crystal; symmetry; case; method; cell volume per atom [Å³ per atom]; lab value
Y₂Sc₃N₅; R3̄m; -; r2SCAN; 12.7; -
NaVW₂O₈; P2/c; -; PBE+U; 12.4; -
rock-salt InN; Fm-3m; -0.8% uniaxial strain along [001]; PBE; 13.0; unstrained InN (P63mc): volume 15.39 Å³/atom (diffraction)
beta-Si₃N₄; -; +2% uniaxial strain along [1-100]; PBE; 10.7; unstrained Si3N4 (P63/m): volume 10.39 Å³/atom (200 K, diffraction)
wurtzite AlSb; P63mc; -; PBE+D3(BJ); 29.2; AlSb (F-43m): volume 28.86 Å³/atom (diffraction)
Ba₂AgAuBi₂; P6̄m2; -3% uniaxial strain along [0001]; r2SCAN; 32.8; -
PtNi₃GeSi₃; Pm; -; PBEsol; 13.0; -
LiWO₃; Pm3̄m; -; PBEsol; 11.6; -
SnC; P3m1; -; rev-vdW-DF2; 16.7; -
In₃GaN₄; P3m1; +2.4% biaxial strain in the (10-10) plane; PBEsol; 14.9; -
Ti3Pd; Pm-3m; -; PBE; 16.5; -
K₃TaNb₂O₉; Amm2; +4.5% biaxial strain in the (100) plane; MACE-MPA-0 (machine-learned potential); 14.4; -